First-principles data

Q: What does GGA-PBE give for Ga2AlAs2Sb in Cm, No. 8 (-2.25% [001] uniaxial strain)?
A: The elastic strain energy is 2.808 meV per atom and the σ (uniaxial, tension positive) is -1.436 GPa.

Task: estimate the MACE-MPA-0 (machine-learned potential) result for calcite-type ScBO3 in R-3c, No. 167 (biaxial ε_∥ = +1.2%, (0001) plane).
Answer: volume 10 A^3/atom
Experimentally, unstrained ScBO3 (R-3c) has a volume of 9.93 Å³/atom (diffraction).

Task: estimate the PET-OMAD-S (machine-learned potential) result for Pb4SnSe5 in I4/mmm, No. 139.
Answer: volume 28 A^3/atom

Task: estimate the GGA-PBE result for a two-dimensional structure of Sn2PtS4Se2 (ε_biax = +1.6% in plane).
Answer: electron affinity 4.8 eV